First-principles data

Compound; Symmetry; System; experiment; Method; Remark; Result
Nb3Ru; P4/mmm; -; -; DFT-r2SCAN; -; "e-ph resistivity at 300 K (I ∥ ab) 8.004 μΩ-cm; phonon-limited resistivity along the c axis at 300 K 10.11 μΩ-cm; electron-phonon coupling constant λ 0.304; average distance an electron travels between collisions at 300 K 13.10 nm"
NbTaCN; P63mc; -; -; DFT-r2SCAN; -; "e-ph resistivity at 300 K (I ∥ ab) 19.22 μΩ-cm; phonon-limited resistivity along the c axis at 300 K 39.61 μΩ-cm; electron-phonon coupling constant λ 0.677; average distance an electron travels between collisions at 300 K 4.817 nm"
Nb4Ti2Mo3; P-3m1; -; -; DFT-r2SCAN; -; "e-ph resistivity at 300 K (I ∥ ab) 41.77 μΩ-cm; phonon-limited resistivity along the c axis at 300 K 42.13 μΩ-cm; electron-phonon coupling constant λ 0.977; average distance an electron travels between collisions at 300 K 2.166 nm"
Co2LaB2; I4/mmm; under 3 GPa; Co2LaB2 (I4/mmm) at ambient pressure: resistivity 70 μΩ cm (polycrystal, 300 K, DC four-probe); DFT-PBEsol; -; "e-ph resistivity at 300 K (I ∥ ab) 23.72 μΩ-cm; phonon-limited resistivity along the c axis at 300 K 13.78 μΩ-cm; electron-phonon coupling constant λ 0.316; average distance an electron travels between collisions at 300 K 7.611 nm"
ZrTaC2; R3m; at the lattice parameters of TaNbC2; -; DFT-PBEsol; -; "e-ph resistivity at 300 K (I ∥ ab) 33.80 μΩ-cm; phonon-limited resistivity along the c axis at 300 K 61.84 μΩ-cm; electron-phonon coupling constant λ 0.705; average distance an electron travels between collisions at 300 K 3.326 nm"
AgPtLu2; P4/mmm; -; -; DFT-r2SCAN; -; "e-ph resistivity at 300 K (I ∥ ab) 16.47 μΩ-cm; phonon-limited resistivity along the c axis at 300 K 17.46 μΩ-cm; electron-phonon coupling constant λ 0.524; average distance an electron travels between collisions at 300 K 5.941 nm"
AgSrSi; I-4m2; -; -; DFT-r2SCAN; -; "e-ph resistivity at 300 K (I ∥ ab) 154.4 μΩ-cm; phonon-limited resistivity along the c axis at 300 K 126.5 μΩ-cm; electron-phonon coupling constant λ 1.037; average distance an electron travels between collisions at 300 K 2.202 nm"
AlZn2CuY4; R-3m; -; -; DFT-r2SCAN; -; "e-ph resistivity at 300 K (I ∥ ab) 55.10 μΩ-cm; phonon-limited resistivity along the c axis at 300 K 55.68 μΩ-cm; electron-phonon coupling constant λ 0.561; average distance an electron travels between collisions at 300 K 3.021 nm"
Mg2CaLa3; P4/mmm; -; -; DFT-r2SCAN; doubtful; "e-ph resistivity at 300 K (I ∥ ab) 54.32 μΩ-cm; phonon-limited resistivity along the c axis at 300 K 462.0 μΩ-cm; electron-phonon coupling constant λ 0.307; average distance an electron travels between collisions at 300 K 4.833 nm"
Al3CuAgLa; P-6m2; -; -; DFT-r2SCAN; -; "e-ph resistivity at 300 K (I ∥ ab) 17.71 μΩ-cm; phonon-limited resistivity along the c axis at 300 K 17.38 μΩ-cm; electron-phonon coupling constant λ 0.295; average distance an electron travels between collisions at 300 K 11.16 nm"
In2AgNiPd; P3m1; -; -; DFT-r2SCAN; -; "e-ph resistivity at 300 K (I ∥ ab) 9.775 μΩ-cm; phonon-limited resistivity along the c axis at 300 K 15.22 μΩ-cm; electron-phonon coupling constant λ 0.417; average distance an electron travels between collisions at 300 K 9.208 nm"
D019 yttrium trialuminide; P63/mmc; -; -; DFT-r2SCAN; -; "e-ph resistivity at 300 K (I ∥ ab) 23.79 μΩ-cm; phonon-limited resistivity along the c axis at 300 K 9.612 μΩ-cm; electron-phonon coupling constant λ 0.268; average distance an electron travels between collisions at 300 K 12.29 nm"
AlIrLa; P-62m; -; -; DFT-r2SCAN; -; "e-ph resistivity at 300 K (I ∥ ab) 125.5 μΩ-cm; phonon-limited resistivity along the c axis at 300 K 144.1 μΩ-cm; electron-phonon coupling constant λ 0.856; average distance an electron travels between collisions at 300 K 2.337 nm"
WIrCu; P4/nmm; on the lattice of RuIrCu; -; DFT-r2SCAN; -; "e-ph resistivity at 300 K (I ∥ ab) 9.950 μΩ-cm; phonon-limited resistivity along the c axis at 300 K 24.84 μΩ-cm; electron-phonon coupling constant λ 0.395; average distance an electron travels between collisions at 300 K 6.512 nm"
Zn3ZrTi2; P4/mmm; at the lattice parameters of Ti2NbZn3; -; DFT-PBEsol; doubtful; e-ph resistivity at 300 K (I ∥ ab) 16.05 μΩ-cm
CaHf2Ir2; I4/mmm; on the lattice of CaNb2Ir2; -; DFT-PBEsol; -; "e-ph resistivity at 300 K (I ∥ ab) 38.26 μΩ-cm; phonon-limited resistivity along the c axis at 300 K 25.58 μΩ-cm; electron-phonon coupling constant λ 0.428; average distance an electron travels between collisions at 300 K 5.238 nm"
AlCu3; P63/mmc; -; -; DFT-PBEsol; -; "e-ph resistivity at 300 K (I ∥ ab) 4.969 μΩ-cm; phonon-limited resistivity along the c axis at 300 K 3.348 μΩ-cm; electron-phonon coupling constant λ 0.257; average distance an electron travels between collisions at 300 K 19.64 nm"
RhTa2Zr2; I4/mmm; -; -; DFT-r2SCAN; -; "e-ph resistivity at 300 K (I ∥ ab) 31.47 μΩ-cm; phonon-limited resistivity along the c axis at 300 K 94.03 μΩ-cm; electron-phonon coupling constant λ 0.747; average distance an electron travels between collisions at 300 K 2.824 nm"
Zn3Pt2La; P6/mmm; at the lattice parameters of SrPt2Zn3; -; DFT-PBEsol; -; "e-ph resistivity at 300 K (I ∥ ab) 29.19 μΩ-cm; phonon-limited resistivity along the c axis at 300 K 7.360 μΩ-cm; electron-phonon coupling constant λ 0.418; average distance an electron travels between collisions at 300 K 8.889 nm"
WNb2C2; R3m; -; -; DFT-r2SCAN; -; "e-ph resistivity at 300 K (I ∥ ab) 28.83 μΩ-cm; phonon-limited resistivity along the c axis at 300 K 19.57 μΩ-cm; electron-phonon coupling constant λ 0.824; average distance an electron travels between collisions at 300 K 3.572 nm"
Al4Ga2ZnLa; P4/mmm; -; -; DFT-r2SCAN; -; "e-ph resistivity at 300 K (I ∥ ab) 15.12 μΩ-cm; phonon-limited resistivity along the c axis at 300 K 39.94 μΩ-cm; electron-phonon coupling constant λ 0.348; average distance an electron travels between collisions at 300 K 10.85 nm"
Al3V4; I4/mmm; -; -; DFT-r2SCAN; -; "e-ph resistivity at 300 K (I ∥ ab) 13.65 μΩ-cm; phonon-limited resistivity along the c axis at 300 K 89.43 μΩ-cm; electron-phonon coupling constant λ 0.295; average distance an electron travels between collisions at 300 K 7.541 nm"
Zr6AlC; R-3; -; -; DFT-PBEsol; doubtful; "e-ph resistivity at 300 K (I ∥ ab) 127.8 μΩ-cm; phonon-limited resistivity along the c axis at 300 K 120.0 μΩ-cm; electron-phonon coupling constant λ 0.782; average distance an electron travels between collisions at 300 K 1.496 nm"
Pd2Ge; I4/mmm; -; -; DFT-PBEsol; -; "e-ph resistivity at 300 K (I ∥ ab) 8.490 μΩ-cm; phonon-limited resistivity along the c axis at 300 K 5.022 μΩ-cm; electron-phonon coupling constant λ 0.260; average distance an electron travels between collisions at 300 K 19.56 nm"
Y3N2; P-3m1; -; -; DFT-r2SCAN; -; "e-ph resistivity at 300 K (I ∥ ab) 20.78 μΩ-cm; phonon-limited resistivity along the c axis at 300 K 116.0 μΩ-cm; electron-phonon coupling constant λ 0.251; average distance an electron travels between collisions at 300 K 8.635 nm"
Pt2InTe3; P-3m1; -; -; DFT-r2SCAN; -; "e-ph resistivity at 300 K (I ∥ ab) 18.91 μΩ-cm; phonon-limited resistivity along the c axis at 300 K 25.30 μΩ-cm; electron-phonon coupling constant λ 0.573; average distance an electron travels between collisions at 300 K 7.017 nm"
Ga2V3TaC2; P3m1; -; -; DFT-r2SCAN; -; "e-ph resistivity at 300 K (I ∥ ab) 20.89 μΩ-cm; phonon-limited resistivity along the c axis at 300 K 62.71 μΩ-cm; electron-phonon coupling constant λ 0.382; average distance an electron travels between collisions at 300 K 5.071 nm"
Mg2B; P-3m1; -; -; DFT-r2SCAN; -; "e-ph resistivity at 300 K (I ∥ ab) 5.362 μΩ-cm; phonon-limited resistivity along the c axis at 300 K 9.068 μΩ-cm; electron-phonon coupling constant λ 0.259; average distance an electron travels between collisions at 300 K 22.53 nm"
InAu5; P-6m2; -; -; DFT-r2SCAN; -; "e-ph resistivity at 300 K (I ∥ ab) 9.404 μΩ-cm; phonon-limited resistivity along the c axis at 300 K 7.705 μΩ-cm; electron-phonon coupling constant λ 0.435; average distance an electron travels between collisions at 300 K 12.92 nm"
Zr2SnC MAX phase; P63/mmc; -; -; DFT-r2SCAN; -; "e-ph resistivity at 300 K (I ∥ ab) 14.54 μΩ-cm; phonon-limited resistivity along the c axis at 300 K 29.76 μΩ-cm; electron-phonon coupling constant λ 0.361; average distance an electron travels between collisions at 300 K 8.966 nm"
Ni5TiSb; P4/mmm; at the lattice parameters of TiPd5Sb; -; DFT-PBEsol; -; "e-ph resistivity at 300 K (I ∥ ab) 77.26 μΩ-cm; phonon-limited resistivity along the c axis at 300 K 108.4 μΩ-cm; electron-phonon coupling constant λ 0.338; average distance an electron travels between collisions at 300 K 3.576 nm"
Rh3Ta; P63/mmc; -; -; DFT-r2SCAN; -; "e-ph resistivity at 300 K (I ∥ ab) 12.08 μΩ-cm; phonon-limited resistivity along the c axis at 300 K 10.48 μΩ-cm; electron-phonon coupling constant λ 0.290; average distance an electron travels between collisions at 300 K 10.20 nm"